[PET-MAD-S 1.6 (machine-learned potential)] hexagonal Ga₃PAs₂ (space group P6₃mc, hexagonal): V/N = 21.9 Å^3/atom
[PET-OMat-S (machine-learned potential)] monoclinic Li₂TeO₃ (lithium tellurite) (space group Cc, monoclinic), -0.5% biaxial strain in the (100) plane: V/N = 12.9 Å^3/atom [experiment: unstrained Li2TeO3 (C2/m): volume = 27.53 Å³/atom (diffraction)]
[PBEsol] Fe3Pd2 (space group I4/mmm): V/N = 12.9 Å^3/atom
[MACE-MPA-0 (machine-learned potential)] MgZnO2 (space group Pmn21), +3% uniaxial strain along [001]: V/N = 12.4 Å^3/atom
[PBEsol] monoclinic Ga₂NbSbO₈ (space group Cm, monoclinic): V/N = 12.5 Å^3/atom
[LAK] B2Te5 (space group I4/m): V/N = 29.7 Å^3/atom
[PBE+D3(BJ)] 1T-SnSe2 (space group P-3m1), at 2 GPa: V/N = 24.2 Å^3/atom [experiment: SnSe2 (P-3m1) at ambient pressure: volume = 25.64 Å³/atom (diffraction)]
[MACE-MPA-0 (machine-learned potential)] hexagonal InAlP₂ (space group P-6m2, hexagonal): V/N = 22.5 Å^3/atom
[SevenNet-0 (machine-learned potential)] rhombohedral KLiNb₂O₆ (space group R32, rhombohedral): V/N = 12.6 Å^3/atom
[PBE] trigonal HfNbCN (space group P3m1, trigonal): V/N = 11.9 Å^3/atom
[PBEsol] Ag2NiSn (space group F-43m), -0.5% uniaxial strain along [001]: V/N = 16.0 Å^3/atom
[revPBE+D3(BJ)] monoclinic CsBaSb₄ (space group Pm, monoclinic), -0.5% biaxial strain in the (100) plane: V/N = 37.9 Å^3/atom
[MACE-MPA-0 (machine-learned potential)] orthorhombic NbVO₄ (space group Cmmm, orthorhombic), +1.5% uniaxial strain along [001]: V/N = 11.7 Å^3/atom
[PBEsol] tetragonal Cu₂InAlSe₄ (space group I-4, tetragonal): V/N = 22.7 Å^3/atom
[MACE-MPA-0 (machine-learned potential)] monoclinic Li₄TiCO₆ (space group C2, monoclinic), -2% biaxial strain in the (001) plane: V/N = 10.3 Å^3/atom
[GFN1-xTB (tight binding)] 3R-tungsten disulfide, +2% biaxial strain in the (10-10) plane: V/N = 17.5 Å^3/atom [experiment: unstrained WS2 (R3m): volume = 17.74 Å³/atom (diffraction)]
[PET-OMAD-S+D3(BJ) (machine-learned potential)] BiAsSb6Se12 (space group Pm), +0.5% biaxial strain in the (001) plane: V/N = 24.7 Å^3/atom
[PBEsol] orthorhombic Hf₃ZrC₄ (space group Cmmm, orthorhombic), +1.5% uniaxial strain along [100]: V/N = 12.4 Å^3/atom
[PET-MAD-S 1.6 (machine-learned potential)] orthorhombic Nb₂CSi (space group Pmmn, orthorhombic), at 12 GPa: V/N = 13.3 Å^3/atom
[PBEsol] beta-SrSi2 (space group I41/amd), +1.2% uniaxial strain along [001]: V/N = 22.2 Å^3/atom [experiment: unstrained SrSi2 (I41/amd): volume = 22.63 Å³/atom (diffraction)]
[PBE] orthorhombic FeTeSe (space group Pmn2₁, orthorhombic), -0.75% uniaxial strain along [010]: V/N = 19.4 Å^3/atom
[PBEsol+SOC] rock salt tin(II) telluride: V/N = 31.1 Å^3/atom [experiment: volume = 31.55 Å³/atom (diffraction)]
[LDA] monoclinic Cd₇SeSTe₅ (space group Cm, monoclinic): V/N = 30.8 Å^3/atom
[revTPSS] monoclinic TaNbN₂ (space group C2, monoclinic), -3.6% uniaxial strain along [100]: V/N = 10.7 Å^3/atom
[AM05] GaP (space group R-3m), -1% biaxial strain in the (11-20) plane: V/N = 20.3 Å^3/atom [experiment: unstrained GaP (F-43m): volume = 20.24 Å³/atom (diffraction)]
[TPSS] elpasolite-type Rb₂NaAlF₆: V/N = 14.9 Å^3/atom
[PET-OMat-S (machine-learned potential)] IrRuCo2 (space group P4/mmm): V/N = 12.4 Å^3/atom
[PET-OMAD-S (machine-learned potential)] orthorhombic TaW (space group Cmmm, orthorhombic), +1.5% uniaxial strain along [100]: V/N = 16.6 Å^3/atom
[PBEsol] tetragonal Zr₂N (space group P4₂/mnm, tetragonal): V/N = 15.7 Å^3/atom
[PET-MAD-S 1.6 (machine-learned potential)] tetragonal Mg₂CdZnO₄ (space group P4/mmm, tetragonal), at 3 GPa: V/N = 10.4 Å^3/atom
[PET-OMat-S (machine-learned potential)] orthorhombic Cs₃RbCl₄ (space group Cmmm, orthorhombic), Cmmm order with 42% unlike pairs: V/N = 36.0 Å^3/atom
[PET-MAD-S 1.6 (machine-learned potential)] rhombohedral CuAlTi₂O₆ (space group R3, rhombohedral), -0.75% biaxial strain in the (0001) plane: V/N = 9.7 Å^3/atom